Computed values

| Crystal | Space group | Case | expt. | Method | Remark | Result |
|---|---|---|---|---|---|---|
| T′-phase CuLa₂O₄ | - | - | - | Boltzmann equation in r²SCAN+U | without scattering by spins | ratio of κ_ph along the most conductive direction to that along the least conductive (300 K, Boltzmann equation, r²SCAN+U) 1.93; smallest principal value of the lattice thermal conductivity tensor at room temperature from the Boltzmann transport equation with r²SCAN+U 4.36 W/mK; mean phonon thermal conductivity κ_ph at room temperature calculated using r2SCAN with a Hubbard U correction 7.06 W/mK |
| Mg3VO4 | Pm-3m | temperature: 300 | - | Boltzmann equation in r²SCAN+U | without scattering by spins | ratio of κ_ph along the most conductive direction to that along the least conductive (300 K, Boltzmann equation, r²SCAN+U) 1.00 |
| magnesium manganese oxide (Mg₄MnO₅) | I4/m, #87 | - | - | Boltzmann equation in r²SCAN+U | without scattering by spins | ratio of κ_ph along the most conductive direction to that along the least conductive (300 K, Boltzmann equation, r²SCAN+U) 1.04; smallest principal value of the lattice thermal conductivity tensor at room temperature from the Boltzmann transport equation with r²SCAN+U 18.78 W/mK; directionally averaged κ_L at room temperature (BTE, r2SCAN+U) 19.25 W/mK; mean phonon thermal conductivity κ_ph at room temperature and 20 nm grain size calculated using r2SCAN with a Hubbard U correction 6.5 W/mK |
| WSi₂O₆ | C2/c, #15 | - | - | Boltzmann equation in r²SCAN+U | without scattering by spins | ratio of κ_ph along the most conductive direction to that along the least conductive (300 K, Boltzmann equation, r²SCAN+U) 1.83; smallest principal value of the lattice thermal conductivity tensor at room temperature from the Boltzmann transport equation with r²SCAN+U 4.22 W/mK; mean phonon thermal conductivity κ_ph at room temperature calculated using r2SCAN with a Hubbard U correction 5.69 W/mK |
| Mn₂GeO₄ | Pbam, #55 | - | - | Boltzmann equation in r²SCAN+U | without scattering by spins | ratio of κ_ph along the most conductive direction to that along the least conductive (300 K, Boltzmann equation, r²SCAN+U) 1.89; smallest principal value of the lattice thermal conductivity tensor at room temperature from the Boltzmann transport equation with r²SCAN+U 6.49 W/mK; mean phonon thermal conductivity κ_ph at room temperature calculated using r2SCAN with a Hubbard U correction 8.68 W/mK |
| manganese indium oxide (Mn₂InO₅) | Pbam, #55 | - | - | Boltzmann equation in r²SCAN+U | without scattering by spins | ratio of κ_ph along the most conductive direction to that along the least conductive (300 K, Boltzmann equation, r²SCAN+U) 1.89; smallest principal value of the lattice thermal conductivity tensor at room temperature from the Boltzmann transport equation with r²SCAN+U 3.88 W/mK; mean phonon thermal conductivity κ_ph at room temperature calculated using r2SCAN with a Hubbard U correction 5.45 W/mK |
| V₆Ni₄Bi₂Ag₃NaO₂₄ | I2₁2₁2₁, #24 | - | - | Boltzmann equation in r²SCAN+U | without scattering by spins | ratio of κ_ph along the most conductive direction to that along the least conductive (300 K, Boltzmann equation, r²SCAN+U) 1.06; smallest principal value of the lattice thermal conductivity tensor at room temperature from the Boltzmann transport equation with r²SCAN+U 1.04 W/mK; directionally averaged κ_L at room temperature (BTE, r2SCAN+U) 1.08 W/mK |
| VMgSiO₄ | Pnma, #62 | - | - | Boltzmann equation in r²SCAN+U | without scattering by spins | ratio of κ_ph along the most conductive direction to that along the least conductive (300 K, Boltzmann equation, r²SCAN+U) 2.04; smallest principal value of the lattice thermal conductivity tensor at room temperature from the Boltzmann transport equation with r²SCAN+U 7.65 W/mK; mean phonon thermal conductivity κ_ph at room temperature calculated using r2SCAN with a Hubbard U correction 11.8 W/mK |
| Ni₃Hg₂TeO₈ | R3̄m, #166 | - | - | Boltzmann equation in r²SCAN+U | without scattering by spins | ratio of κ_ph along the most conductive direction to that along the least conductive (300 K, Boltzmann equation, r²SCAN+U) 1.00; smallest principal value of the lattice thermal conductivity tensor at room temperature from the Boltzmann transport equation with r²SCAN+U 2.47 W/mK; directionally averaged κ_L at room temperature (BTE, r2SCAN+U) 2.48 W/mK |
| nickel oxide (Ni₃O₄) | Cmmm, #65 | - | - | Boltzmann equation in r²SCAN+U | without scattering by spins | ratio of κ_ph along the most conductive direction to that along the least conductive (300 K, Boltzmann equation, r²SCAN+U) 2.04; smallest principal value of the lattice thermal conductivity tensor at room temperature from the Boltzmann transport equation with r²SCAN+U 17.40 W/mK; mean phonon thermal conductivity κ_ph at room temperature calculated using r2SCAN with a Hubbard U correction 23.7 W/mK |
| magnesium nickel oxide (Mg₃NiO₄) | Pm3̄m, #221 | - | - | Boltzmann equation in r²SCAN+U | without scattering by spins | ratio of κ_ph along the most conductive direction to that along the least conductive (300 K, Boltzmann equation, r²SCAN+U) 1.00; mean phonon thermal conductivity κ_ph at room temperature calculated using r2SCAN with a Hubbard U correction 38.1 W/mK |
| WO₂F | C2/c, #15 | - | - | Boltzmann equation in r²SCAN+U | without scattering by spins | ratio of κ_ph along the most conductive direction to that along the least conductive (300 K, Boltzmann equation, r²SCAN+U) 1.27; smallest principal value of the lattice thermal conductivity tensor at room temperature from the Boltzmann transport equation with r²SCAN+U 10.12 W/mK; mean phonon thermal conductivity κ_ph at room temperature calculated using r2SCAN with a Hubbard U correction 11.9 W/mK |
| yttrium copper oxide (Y₂Cu₂O₅) | Pnma, #62 | - | - | Boltzmann equation in r²SCAN+U | without scattering by spins | ratio of κ_ph along the most conductive direction to that along the least conductive (300 K, Boltzmann equation, r²SCAN+U) 1.03; smallest principal value of the lattice thermal conductivity tensor at room temperature from the Boltzmann transport equation with r²SCAN+U 6.42 W/mK; directionally averaged κ_L at room temperature (BTE, r2SCAN+U) 6.52 W/mK |
| strontium copper oxide (SrCu₂O₃) | Cmmm, #65 | - | - | Boltzmann equation in r²SCAN+U | without scattering by spins | ratio of κ_ph along the most conductive direction to that along the least conductive (300 K, Boltzmann equation, r²SCAN+U) 2.75; smallest principal value of the lattice thermal conductivity tensor at room temperature from the Boltzmann transport equation with r²SCAN+U 4.62 W/mK; directionally averaged κ_L at room temperature (BTE, r2SCAN+U) 8.65 W/mK; mean phonon thermal conductivity κ_ph at room temperature and 20 nm grain size calculated using r2SCAN with a Hubbard U correction 4.3 W/mK |
| manganese palladium platinum oxide (MnPdPt₂O₆) | Cccm, #66 | - | - | Boltzmann equation in r²SCAN+U | without scattering by electrons or spins; metallic, and in good metals electrons carry most of the heat; the lattice part leaves out scattering by electrons, so may be too high | ratio of κ_ph along the most conductive direction to that along the least conductive (300 K, Boltzmann equation, r²SCAN+U) 1.71; smallest principal value of the lattice thermal conductivity tensor at room temperature from the Boltzmann transport equation with r²SCAN+U 15.16 W/mK; mean phonon thermal conductivity κ_ph at room temperature calculated using r2SCAN with a Hubbard U correction 21.1 W/mK |
| magnesium nickel oxide (MgNiO₂) | I4₁/amd, #141 | - | - | Boltzmann equation in r²SCAN+U | without scattering by spins | ratio of κ_ph along the most conductive direction to that along the least conductive (300 K, Boltzmann equation, r²SCAN+U) 1.06; smallest principal value of the lattice thermal conductivity tensor at room temperature from the Boltzmann transport equation with r²SCAN+U 35.71 W/mK; directionally averaged κ_L at room temperature (BTE, r2SCAN+U) 37.23 W/mK; mean phonon thermal conductivity κ_ph at room temperature and 20 nm grain size calculated using r2SCAN with a Hubbard U correction 7.4 W/mK |
| Sr7Mn4O13 | P21/c | - | - | Boltzmann equation in r²SCAN+U | without scattering by spins | ratio of κ_ph along the most conductive direction to that along the least conductive (300 K, Boltzmann equation, r²SCAN+U) 1.34; lattice thermal conductivity along the least conductive direction at room temperature (r2SCAN+U) 1.80 W/mK; directionally averaged κ_L at room temperature (BTE, r2SCAN+U) 2.05 W/mK |
| strontium magnesium nickel oxide (SrMg₃₀NiO₃₂) | P4/mmm, #123 | - | - | Boltzmann equation in r²SCAN+U | without scattering by spins | ratio of κ_ph along the most conductive direction to that along the least conductive (300 K, Boltzmann equation, r²SCAN+U) 1.01; smallest principal value of the lattice thermal conductivity tensor at room temperature from the Boltzmann transport equation with r²SCAN+U 16.07 W/mK; directionally averaged κ_L at room temperature (BTE, r2SCAN+U) 16.12 W/mK; mean phonon thermal conductivity κ_ph at room temperature and 20 nm grain size calculated using r2SCAN with a Hubbard U correction 5.1 W/mK |
| manganese aluminum oxide (MnAl₂O₄) | Pnma, #62 | - | - | Boltzmann equation in r²SCAN+U | without scattering by spins | ratio of κ_ph along the most conductive direction to that along the least conductive (300 K, Boltzmann equation, r²SCAN+U) 2.14; lattice thermal conductivity along the least conductive direction at room temperature (r2SCAN+U) 4.50 W/mK; directionally averaged κ_L at room temperature (BTE, r2SCAN+U) 7.92 W/mK |
| sodium cobalt oxide (NaCoO₂) | Pna2₁, #33 | - | NaCoO2 (R-3m): thermal conductivity = 37 W/(m K) (in the basal plane, 300 K) | Boltzmann equation in r²SCAN+U | without scattering by spins | ratio of κ_ph along the most conductive direction to that along the least conductive (300 K, Boltzmann equation, r²SCAN+U) 1.59; smallest principal value of the lattice thermal conductivity tensor at room temperature from the Boltzmann transport equation with r²SCAN+U 2.82 W/mK; directionally averaged κ_L at room temperature (BTE, r2SCAN+U) 3.48 W/mK; mean phonon thermal conductivity κ_ph at room temperature and 20 nm grain size calculated using r2SCAN with a Hubbard U correction 2.2 W/mK |
| gallium molybdenum oxide (GaMoO₄) | I4₁md, #109 | - | - | Boltzmann equation in r²SCAN+U | without scattering by spins | ratio of κ_ph along the most conductive direction to that along the least conductive (300 K, Boltzmann equation, r²SCAN+U) 1.02; smallest principal value of the lattice thermal conductivity tensor at room temperature from the Boltzmann transport equation with r²SCAN+U 12.10 W/mK; mean phonon thermal conductivity κ_ph at room temperature calculated using r2SCAN with a Hubbard U correction 12.16 W/mK |
| WBO3 | P6322 | - | - | Boltzmann equation in r²SCAN+U | without scattering by spins | ratio of κ_ph along the most conductive direction to that along the least conductive (300 K, Boltzmann equation, r²SCAN+U) 1.07; smallest principal value of the lattice thermal conductivity tensor at room temperature from the Boltzmann transport equation with r²SCAN+U 27.15 W/mK; directionally averaged κ_L at room temperature (BTE, r2SCAN+U) 27.83 W/mK; mean phonon thermal conductivity κ_ph at room temperature and 20 nm grain size calculated using r2SCAN with a Hubbard U correction 6.5 W/mK |
| hafnium molybdenum oxide (Hf₂MoO₆) | P1̄, #2 | - | - | Boltzmann equation in r²SCAN+U | without scattering by spins | ratio of κ_ph along the most conductive direction to that along the least conductive (300 K, Boltzmann equation, r²SCAN+U) 1.68; smallest principal value of the lattice thermal conductivity tensor at room temperature from the Boltzmann transport equation with r²SCAN+U 15.02 W/mK; directionally averaged κ_L at room temperature (BTE, r2SCAN+U) 19.38 W/mK; mean phonon thermal conductivity κ_ph at room temperature and 20 nm grain size calculated using r2SCAN with a Hubbard U correction 6.3 W/mK |
| sodium nickel tin oxide (Na₂NiSnO₄) | P2/m, #10 | - | - | Boltzmann equation in r²SCAN+U | without scattering by spins | ratio of κ_ph along the most conductive direction to that along the least conductive (300 K, Boltzmann equation, r²SCAN+U) 2.26; smallest principal value of the lattice thermal conductivity tensor at room temperature from the Boltzmann transport equation with r²SCAN+U 5.70 W/mK; mean phonon thermal conductivity κ_ph at room temperature calculated using r2SCAN with a Hubbard U correction 9.37 W/mK |